Simulation summary

GGA-PBE run on AlLaCaO4 (I4mm, No. 107) finished: atomic volume = 12.3 A^3/atom
rev-vdW-DF2 run on In2O (Pn-3m, No. 224) finished: atomic volume = 22.2 A^3/atom
PET-OMat-S (machine-learned potential) run on ordered Ge0.75Sn0.25 (P-6m2, No. 187) finished: atomic volume = 27.0 A^3/atom
GGA-PBEsol run on Ir3Co5 (Fmm2), -2.4% biaxial strain in the (100) plane finished: atomic volume = 11.6 A^3/atom
PET-OMAD-S (machine-learned potential) run on θ-Al2O3, -0.5% uniaxial strain along [010] finished: atomic volume = 9.4 A^3/atom; vs lab value: unstrained Al2O3 (C2/m): volume = 9.37 Å³/atom (diffraction)
GGA-PBEsol run on TiGe (P4/nmm, No. 129) finished: atomic volume = 15.9 A^3/atom
GGA-PBEsol run on ordered In0.5Ga0.5N (Cm, No. 8), -2.25% biaxial strain in the (010) plane finished: atomic volume = 13.0 A^3/atom
GGA-PBEsol run on ZrAl2PbO6 (P4/mmm, No. 123) finished: atomic volume = 10.1 A^3/atom